First-principles data

compound	symmetry	system	theory	result	experiment
ThMn₃Al₂	Cmmm	(110) slab	RPBE	N adsorption energy (RPBE) -1.93 eV	-
Hf4C2O	C2/m	-	r2SCAN	shear elastic modulus 121 GPa; E-modulus 300 GPa	-
chalcopyrite ZnSnAs₂	-	-	DD-RSH-CAM with spin-orbit coupling	theoretical energy gap 0.76 eV	band gap 0.75 eV
wurtzite GaN	-	-	DD-RSH-CAM with spin-orbit coupling	theoretical DD-RSH-CAM direct–fundamental gap difference Eg,dir − Eg 0.00 eV	-